DFT results

Q: What does GGA-PBEsol give for Ca2NI (R-3m)?
A: The calculated smallest direct gap is 2.335 eV.

Q: What does PET-OMat-S+D3(BJ) (machine-learned potential) give for Cl_Se in hexagonal MoSSe (P-6m2) (1 of 8 replaced)?
A: The substitution energy is -0.10 eV.

Task: estimate the LDA result for a (110) slab of rutile (TiO₂) (13.0 Å thick).
Answer: ionization potential 7.71 eV
In experiments on the (110) surface of TiO2 (P42/mnm), the ionisation energy is 8 eV ((110) face).

Q: What does GGA-PBEsol give for As substituting for S (site 1 of 2) in InPS4 (C2) (under +0.75% of biaxial strain in the (100) plane, 25% As)?
A: The net spin moment of the cell is 0.942 μB and the largest spin moment on one atom is 0.254 μB.

Q: What does AM05 give for Ti_Hf in tetragonal Hf₂Au (I4/mmm) (doped at 1 in 18, biaxially strained by -0.75% in the (001) plane) (remark: doubtful: it includes the strain energy of another functional's geometry)?
A: The substitution energy is 0.25 eV.

Q: What does r²SCAN give for v_B× in hexagonal YRu₃B₂ (P6/mmm) (36-atom simulation cell)?
A: The mean outward shift of the defect site's first shell of neighbours is 0.032 Å and the largest shift of a host atom is 0.136 Å.

Task: estimate the GGA-PBE result for the L12 Pd₃Fe(111) surface (Pm-3m) (4.4 Å thick).
Answer: work function 4.96 eV

Task: estimate the RPBE+D3 result for a 2D slab of monoclinic Ge₂SiP₃ (Cm) (number of layers: 1).
Answer: ionization potential 5.58 eV

Task: estimate the SevenNet-0 (machine-learned potential) result for cubic SnPb₃S₄ (Pm-3m) (remark: doubtful: the cell and its end members may not have kept one structure).
Answer: energy of mixing from PbS and SnS in the Fm-3m structure 2.670 meV/atom

Task: estimate the GGA-PBE result for the orthorhombic FeNiB₂(010) surface (Amm2) (7.3 Å thick).
Answer: magnetic moment 0.34 μB/atom

Q: What does SevenNet-0 (machine-learned potential) give for Ba_Y in rhombohedral YScIn₂N₄ (R3m) (1 of 4 replaced)?
A: The substitution energy is 3.86 eV.

Q: What does HSE give for the orthorhombic BiSeI(010) surface (Pnma) (6.3 Å thick)?
A: The calculated smallest direct gap is 2.133 eV.
When BiSeI (Pnma) is measured, the smallest direct gap is 1.39 eV (film, room-temperature photoluminescence peak).

Q: What does LDA give for Sn3C2Ge (P3m1)?
A: The density of states within about 0.2 eV of the Fermi level is 0.246 states/eV per atom.

Task: estimate the SevenNet-l3i5+D3(BJ) (machine-learned potential) result for monoclinic AgAsO₂ (C2).
Answer: volume 16.2 Å³/atom

Task: estimate the GGA-PBE result for Br_Se (site 1 of 2) in trigonal Zn₃SSe₂ (P3m1) (1 of 8 replaced).
Answer: lattice constant a 4.018 Å, lattice constant c 9.905 Å, mean distance from the doped site to its 4 nearest neighbours 2.702 Å and change in volume per atom 3.294 %

Q: What does GGA-PBE give for the (111) surface of NiSi2 (Fm-3m) (9.4 Å film)?
A: The surface energy is 0.99 J/m2.

Task: estimate the GGA-PBEsol result for In4Ga2P3Sb3 (C2).
Answer: volume 27.6 Å³/atom

Q: What does r2SCAN+D3(BJ) give for a 2D slab of monoclinic BiSbSeTe₂ (Pm) (2-layer) (remark: doubtful)?
A: The ionization potential is 5.57 eV.

Q: What does GGA-PBEsol give for the rhombohedral SrCa₃O₄(11-20) surface (R-3m) (8.6 Å thick)?
A: The ionization potential is 3.41 eV.

Task: estimate the GGA-PBEsol result for a sheet of NbS2.
Answer: lattice constant a 3.328 Å and height between the outermost atoms 3.080 Å

Task: estimate the GGA-PBEsol result for rhombohedral SnGeSSe (R3m) (remark: doubtful: it relaxed to a cell whose proportions differ from the given one's by over 8%).
Answer: volume 22.8 Å³/atom

Q: What does GGA-PBE give for monoclinic In₂Ga₄P₃As₃ (Cm)?
A: The density is 4.768 g/cm³, the mean distance to the nearest neighbour is 2.451 Å, the lattice constant a is 7.048 Å, the lattice constant b is 12.20 Å, the lattice constant c is 6.691 Å and the β of the conventional cell is 90.00 °.

Q: What does r²SCAN give for v_N× (next to 6 W) in hexagonal TaW₂Mo₂N₅ (P-6m2) (40-atom simulation cell)?
A: The density of states within about 0.4 eV of the Fermi level is 0.420 states/eV per atom.

Q: What does GGA-PBE give for rhombohedral PbNi₃SnS₂ (R-3m)?
A: The lattice constant a is 5.522 Å and the lattice constant c is 14.02 Å.

Q: What does HSE06@PBE give for the monoclinic PbSO₃(010) surface (P2₁/m) (5.4 Å thick)?
A: The calculated band gap is 4.44 eV.

Q: What does GGA-PBE give for rhombohedral TiTaC₂ (R-3m)?
A: The density of states within about 0.4 eV of the Fermi level is 0.289 states/eV per atom.

Task: estimate the GGA-PBE result for NbV5Sn2 (P-4m2) (remark: doubtful).
Answer: density of states within about 0.4 eV of the Fermi level 1.174 states/eV per atom

Q: What does LDA give for the (001) surface of HfOS (P213) (8.4 Å film)?
A: The electron affinity is 3.18 eV.

Q: What does GGA-PBE give for the rutile-type ZrO₂(100) surface (P4₂/mnm) (7.4 Å thick)?
A: The calculated band gap is 3.50 eV.
When bulk ZrO2 (phase not stated) is measured, the band gap is 5.8 eV (indirect).

Task: estimate the GGA-PBE result for Nb_Mo in orthorhombic MoSi₂ (Fmmm) (doped at 1 in 9, biaxially strained by +0.75% in the (110) plane).
Answer: density of states within about 0.4 eV of the Fermi level 0.181 states/eV per atom

Task: estimate the GGA-PBEsol result for Ag (Fm-3m).
Answer: density of states within about 0.2 eV of the Fermi level 0.263 states/eV per atom and mean Fermi velocity 14.17 10⁵ m/s

Task: estimate the GGA-PBE result for the trigonal ZnSiN₂(11-20) surface (P3m1) (9.2 Å thick).
Answer: mean distance to the nearest neighbour 1.774 Å, distance between the film's outermost nuclei 8.355 Å and shortest distance between two atoms 1.643 Å